Crystal; Symmetry; System; Method; Remark; Result; experiment
VMnAl2B2 (vanadium manganese aluminum boride); Amm2, no. 38; +2% biaxial strain parallel to (001); DFT-PBEsol; -; "a-axis length 3.017 Å; lattice parameter b 3.085 Å; c-axis lattice parameter 13.57 Å; density ρ 4.773 g/cm3; average nearest-neighbour interatomic distance 2.043 Å; minimum first-shell coordination distance d_min of B 1.739 Å"; -
Ge2Si; I-4m2, no. 119; -; GLLB-SC; -; harmonic average of the effective mass of holes over crystal directions 0.129 m_0; -
Fe-Pt-Co compound Fe2PtCo; Pmmm, no. 47; using the Fe2PtPd cell parameters; DFT-PBEsol; -; "average nearest-neighbour interatomic distance 2.582 Å; mean Co-site bond distance (CN = 12) 2.634 Å"; -
cubic NbN; -; using the ZrN cell parameters; MACE-MPA-0 (machine-learned potential); -; "GH 41.99 GPa; E_VRH 115.5 GPa; elastic stiffness coefficient c11 298.3 GPa; elastic stiffness coefficient c12 83.27 GPa; elastic stiffness coefficient c44 19.64 GPa; Poisson's ratio from the Hill-averaged bulk and shear moduli 0.376"; "unstrained NbN (Fm-3m): shear modulus 165 GPa (Voigt average of elastic constants measured by neutron scattering), C11 608 GPa (295 K, neutron scattering), C12 134 GPa (295 K, neutron scattering), C44 117 GPa (295 K, neutron scattering), Poisson's ratio 0.26 (sound velocity); unstrained NbN (cubic, Fm-3m): Young's modulus 360 GPa (298 K)"
Ta2Ti3Si; P63/mmc; -; PET-OMat-S (machine-learned potential); "doubtful: it relaxed to a cell whose proportions differ from the given one's by over 8%; without LO-TO splitting"; ω_max(Γ) 451 cm-1; -
MgZn2O3 (magnesium zinc oxide); Cm, no. 8; -; MACE-MPA-0 (machine-learned potential); -; volume per atom 12.3 Å³ per atom; -
ordered InSe0.5S0.5; R3m, no. 160; -; PBE+D3(BJ); without LO-TO splitting; ω_max(Γ) 261 cm-1; -
wurtzite BP; -; -; LAK; -; computed minimum vertical band gap 3.089 eV; BP (F-43m): smallest direct gap 4.25 eV (film, photo- and electroreflectance)
Li2MnCoAs2 (lithium manganese cobalt arsenide); P-4m2, no. 115; +2.4% biaxial strain parallel to (001); DFT-PBE; doubtful; total magnetic moment per atom 0.24 μ_B/atom; -
Ti2Li4SiGeO10; P-4m2, no. 115; +3.6% equibiaxial strain in (001), other strain components zero; DFT-PBEsol; -; me* 2.75 m_0; -
BaSb2 (barium antimonide); P21/m, no. 11; uniaxially strained by +1.2% along [001]; PET-MAD-S 1.6 (machine-learned potential); doubtful: it relaxed to a cell whose proportions differ from the given one's by over 8%; "strain energy Es 0.435 meV atom⁻¹; σ (uniaxial, tension positive) 0.318 GPa"; -
BaSr4Mn5O15 (barium strontium manganese oxide); R-3m, no. 166; -; PBE+U; -; formation energy -2.43 eV per atom; -
Sn3GeS2Se6; P-3m1, no. 164; -0.8% biaxial strain parallel to (0001); DFT (LDA); -; volume per atom 22.9 Å³ per atom; -
SrTaNb2O6 (strontium tantalum niobium oxide); Amm2, no. 38; [001] axis strained by +1.6%, remaining dimensions unchanged; DFT (LDA); -; "average nearest-neighbour interatomic distance 2.034 Å; minimum first-shell coordination distance d_min of Nb 1.920 Å; longest Nb–X distance (X = first-shell neighbor) 2.171 Å"; -
α-Bi2Mg3; -; -; PBEsol+SOC; -; "elastic stiffness coefficient c44 15.63 GPa; Poisson's ratio from the Hill-averaged bulk and shear moduli 0.338; polycrystalline longitudinal sound velocity 3.073 km/s; shear sound speed (polycrystalline) 1.519 km/s; elastic Debye temperature θD 167.7 K"; longitudinal speed of sound 3.12 km/s (polycrystal, resonant ultrasound spectroscopy), transverse speed of sound 1.522 km/s (polycrystal, resonant ultrasound spectroscopy), Debye temperature 175 K (single crystal, calorimetric, T^3 term of low-temperature heat capacity)
δ-HfN; -; -; MS2; -; volume per atom 11.4 Å³ per atom; volume 11.53 Å³/atom (diffraction)
ordered In0.5Ga0.5P; R3m, no. 160; using the InGaAs2 cell parameters; DFT-r2SCAN; -; computed bandgap 0.53 eV; unstrained In0.5Ga0.5P (CuPt-ordered, R3m): band gap 1.85 eV (298 K, ordered alloy, smallest gap observed)
TaTi2C3 (tantalum titanium carbide); Immm, no. 71; shear strain of +2.25% between the [001] and [100] directions; DFT-PBE; -; "average nearest-neighbour interatomic distance 2.157 Å; minimum first-shell coordination distance d_min of Ti 2.146 Å; longest Ti–X distance (X = first-shell neighbor) 2.225 Å"; -
CdK2H2Br2; P4/mmm, no. 123; -; PBE+D3; -; me* 0.48 m_0; -
MnMgSi2O6; C2/c, no. 15; -; DFT-r2SCAN; -; total magnetic moment per atom 0.00 μ_B/atom; -
ordered AlTe0.5Se0.5; R3m, no. 160; -; DFT (LDA); doubtful; me* 0.37 m_0; -
Nb7Co6; R-3m; +1.5% biaxial strain in the (0001) plane, other dimensions held; DFT-r2SCAN; -; near-Fermi-level density of states (DOS, window half-width ≈ 0.4 eV) 1.056 states/eV per atom; -
LuAuGe; P63mc; +1.5% uniaxial strain along [11-20]; DFT-PBE; doubtful; near-Fermi-level density of states (DOS, window half-width ≈ 0.2 eV) 0.150 states/eV per atom; -
MnScBC; P4mm, no. 99; -; MACE-MPA-0 (machine-learned potential); -; elastic stiffness coefficient c44 18.18 GPa; -